{"compound": "2H-molybdenum ditelluride", "space_group": "P63/mmc", "experiment": "thermal conductivity 2.5 W/(m K) (single crystal, along c, 300 K, TDTR)", "method": "r2SCAN+rVV10", "remark": "doubtful", "c-axis κ_lat at 300 K [W/(m K)]": 2.497}
{"compound": "In4Ga2Sb5As", "space_group": "P3m1", "method": "DFT (PBEsol)", "remark": "doubtful", "c-axis κ_lat at 300 K [W/(m K)]": 6.460}
{"compound": "Sc3Al2N5", "space_group": "R-3m", "method": "DFT (PBEsol)", "remark": "doubtful", "c-axis κ_lat at 300 K [W/(m K)]": 20.25}
{"compound": "CuGa3Bi2Te2", "space_group": "P-4m2", "method": "r2SCAN meta-GGA", "remark": "doubtful", "c-axis κ_lat at 300 K [W/(m K)]": 7.329}
{"compound": "MgPb2S2Se", "space_group": "I4/mmm", "system": "at 4 GPa", "method": "DFT (PBEsol)", "remark": "doubtful", "c-axis κ_lat at 300 K [W/(m K)]": 2.549}
{"compound": "CuGa2AsTe2", "space_group": "I-4m2", "method": "DFT (PBEsol)", "remark": "doubtful", "c-axis κ_lat at 300 K [W/(m K)]": 10.55}
{"compound": "aluminum monotelluride (AlTe)", "space_group": "R-3m", "system": "input structure in space group C2/m", "method": "r2SCAN+D3(BJ)", "remark": "doubtful: two programs disagree under rev-vdW-DF2", "c-axis κ_lat at 300 K [W/(m K)]": 1.503}
{"compound": "B4P2AsSb", "space_group": "R3m", "method": "DFT (PBEsol)", "remark": "doubtful", "c-axis κ_lat at 300 K [W/(m K)]": 69.04}
{"compound": "gamma′-GaSe", "space_group": "R-3m", "experiment": "GaSe (P-6m2): thermal conductivity 2 W/(m K) (single crystal, along c, 300 K, read from curves of Guseinov & Rasulov 1966)", "method": "r2SCAN+D3(BJ)", "remark": "doubtful", "c-axis κ_lat at 300 K [W/(m K)]": 1.845}
{"compound": "InSiCN", "space_group": "P3m1", "method": "DFT (PBEsol)", "remark": "doubtful", "c-axis κ_lat at 300 K [W/(m K)]": 89.53}
{"compound": "CdAl4As4Se", "space_group": "R3m", "method": "DFT (PBEsol)", "remark": "doubtful", "c-axis κ_lat at 300 K [W/(m K)]": 4.306}
{"compound": "InBiTe2", "space_group": "R3m", "method": "r2SCAN meta-GGA", "remark": "doubtful", "c-axis κ_lat at 300 K [W/(m K)]": 0.330}
{"compound": "Sc3InAl2N6", "space_group": "P3m1", "method": "r2SCAN meta-GGA", "remark": "doubtful", "c-axis κ_lat at 300 K [W/(m K)]": 6.549}
{"compound": "lithium niobite (LiNbO2)", "method": "DFT (PBEsol)", "remark": "doubtful: two programs disagree under PBEsol", "c-axis κ_lat at 300 K [W/(m K)]": 5.101}
{"compound": "RbLiO", "space_group": "P4/nmm", "method": "DFT (PBEsol)", "remark": "doubtful: the k-mesh, or the interpolation on it, may be too coarse", "c-axis κ_lat at 300 K [W/(m K)]": 0.247}
{"compound": "Hg5SeTe4", "space_group": "I-4", "experiment": "HgTe0.8Se0.2 (alloy, zincblende, F-43m): thermal conductivity 0.66 W/(m K) (polycrystal, 293 K, lattice part)", "method": "r2SCAN meta-GGA", "remark": "doubtful", "c-axis κ_lat at 300 K [W/(m K)]": 0.721}
{"compound": "Cd3S2Te", "space_group": "P3m1", "method": "DFT (PBEsol)", "remark": "doubtful", "c-axis κ_lat at 300 K [W/(m K)]": 3.917}
{"compound": "Al2AsSb", "space_group": "P3m1", "system": "(10-10)-plane biaxial strain: -1.2%", "method": "DFT (PBEsol)", "remark": "doubtful", "c-axis κ_lat at 300 K [W/(m K)]": 18.66}
{"compound": "Zn3SSe2", "space_group": "I-4m2", "method": "DFT (PBEsol)", "remark": "doubtful", "c-axis κ_lat at 300 K [W/(m K)]": 14.25}
{"compound": "MgCd2HgSe4", "space_group": "I-42m", "method": "r2SCAN meta-GGA", "remark": "doubtful: two programs disagree under PBEsol", "c-axis κ_lat at 300 K [W/(m K)]": 1.872}
{"compound": "CdHg2Zn3Te6", "space_group": "P3m1", "method": "r2SCAN meta-GGA", "remark": "doubtful", "c-axis κ_lat at 300 K [W/(m K)]": 0.693}
{"compound": "ScGaAlN3", "space_group": "P-3m1", "method": "r2SCAN meta-GGA", "remark": "doubtful", "c-axis κ_lat at 300 K [W/(m K)]": 5.462}
{"compound": "GaAl2N3", "space_group": "I4/mmm", "system": "(001)-plane biaxial strain: -0.8%", "method": "DFT (PBEsol)", "remark": "doubtful", "c-axis κ_lat at 300 K [W/(m K)]": 21.07}
{"compound": "Ga2AlAs3", "space_group": "I-4m2", "method": "r2SCAN meta-GGA", "remark": "doubtful: two programs disagree under PBEsol", "c-axis κ_lat at 300 K [W/(m K)]": 29.89}
{"compound": "ScNaTe2", "space_group": "P-3m1", "method": "r2SCAN meta-GGA", "remark": "doubtful: two programs disagree under PBEsol", "c-axis κ_lat at 300 K [W/(m K)]": 1.400}
{"compound": "magnesium boron nitride (Mg3BN3)", "space_group": "P4/mmm", "system": "+2.4% axial strain in the [001] direction", "method": "r2SCAN meta-GGA", "remark": "doubtful", "c-axis κ_lat at 300 K [W/(m K)]": 11.95}
{"compound": "PbSi3Ge4", "space_group": "R3m", "method": "r2SCAN meta-GGA", "remark": "doubtful; metallic, and in good metals electrons carry most of the heat; the lattice part leaves out scattering by electrons, so may be too high", "c-axis κ_lat at 300 K [W/(m K)]": 3.425}
{"compound": "wurtzite ZnO", "space_group": "P63mc", "experiment": "thermal conductivity 54 W/(m K) (single crystal, along c, 300 K)", "method": "r2SCAN meta-GGA", "c-axis κ_lat at 300 K [W/(m K)]": 52.98}
{"compound": "In7As4Sb3", "space_group": "R3m", "method": "r2SCAN meta-GGA", "remark": "doubtful; metallic, and in good metals electrons carry most of the heat; the lattice part leaves out scattering by electrons, so may be too high", "c-axis κ_lat at 300 K [W/(m K)]": 8.726}
{"compound": "CdHg3S3Se", "space_group": "R3m", "method": "DFT (PBEsol)", "remark": "doubtful", "c-axis κ_lat at 300 K [W/(m K)]": 0.636}
{"compound": "In3Ga2As4Sb", "space_group": "R3m", "method": "DFT (PBEsol)", "remark": "doubtful", "c-axis κ_lat at 300 K [W/(m K)]": 4.286}
{"compound": "GeSi2", "space_group": "I41/amd", "system": "P = 0.5 GPa", "method": "r2SCAN meta-GGA", "remark": "doubtful: two programs disagree under PBEsol", "c-axis κ_lat at 300 K [W/(m K)]": 53.81}